PBE+D3(BJ) predicts that Al6TeSe2S3 [Cm] (remark: doubtful) has an electron effective mass of 0.46 electron masses.
Experimentally, CO2 (Pa-3) at ambient pressure has a volume of 14.82 Å³/atom (150 K, diffraction). DFT (PBEsol) gives carbon dioxide (CO₂) [P3₂21] (at 9 GPa) a volume of 6.9 Å³ per atom.
HSEsol gives cubic perovskite rubidium magnesium fluoride a computed band gap of 9.41 eV.
In experiments on unstrained MgTe2 (Pa-3), the volume is 28.89 Å³/atom (diffraction). DFT-LDA predicts that pyrite-type magnesium ditelluride [Pa3̄] (+0.75% biaxial strain in the (111) plane) has a volume of 28.2 Å³ per atom.
rev-vdW-DF2 predicts that VPt₂S₃Se₃ [P3m1] (on the lattice of SnPt2S3Se3) has a computed band gap of 0.00 eV.
In experiments on Y2O3 (cubic, Ia-3), the band gap is 5.6 eV. DFT-LDA predicts that yttrium oxide (Y₂O₃) [R3̄m] has a computed band gap of 1.56 eV.
optB88-vdW predicts that Al₂NP [P3m1] has a lowest optical phonon at the zone centre (negative if imaginary) of 151.2 cm⁻¹.
Experimentally, Sn (Fd-3m) has a volume of 34.19 Å³/atom (diffraction). DFT-LDA gives diamond cubic tin a volume of 33.8 Å³ per atom.
SevenNet-l3i5 (machine-learned potential) gives LiSr₃SbO₆ [R3̄c] a bulk modulus of 88 GPa.
DFT-LDA predicts that Co₂NiGe₆ [P3̄m1] (at 12 GPa) has a computed band gap of 0.00 eV.
DFT (PBE) gives Ge4SSeTe2 [C2/m] a volume of 24.2 Å³ per atom.
PET-OMAD-S (machine-learned potential) gives Al₅P₃AsSb [R3m] (remark: without LO-TO splitting) a highest zone-center phonon of 445 cm⁻¹.
GLLB-SC predicts that SrZrO3 [R3m] has a computed smallest direct gap of 6.845 eV.
LAK predicts that half-Heusler TbNiSb has a largest spin moment on one atom of 5.851 μB.
vdW-DF-C09 gives a sheet of In₂SbBr (remark: doubtful) an electron affinity of 3.01 eV.
PET-OMat-S (machine-learned potential) gives In₂GaTe₂Se [Immm] (at 2 GPa) a volume of 26.7 Å³ per atom.
SevenNet-l3i5 (machine-learned potential) predicts that InAl₂As₃ [P3m1] has an elastic constant C44 of 24.70 GPa.
Experiment gives NiF2 (P42/mnm) a band gap of 9.0 eV. DFT (PBEsol) predicts that rutile NiF2 [P42/mnm] has a computed band gap of 1.09 eV.
PET-OMat-S (machine-learned potential) predicts that MnFePt₂ [Pmmm] has a formation energy of -0.27 eV per atom.
DFT (PBEsol) predicts that NbWCN [P3m1] has a volume of 10.6 Å³ per atom.
DFT (PBEsol) gives Fe2CoPd [Cmmm] a volume of 12.1 Å³ per atom.
When ZrC (Fm-3m) is measured, the volume is 12.98 Å³/atom (298 K, diffraction). r2SCAN meta-GGA gives cubic zirconium carbide a volume of 13.1 Å³ per atom.
PBE+D3(BJ) predicts that CdZnCl₄ [C2/m] (+1.2% biaxial strain in the (100) plane) has a volume of 23.4 Å³ per atom.
DFT (PBEsol) predicts that Al₂PAs [R3m] (remark: without LO-TO splitting) has a highest zone-center phonon of 416 cm⁻¹.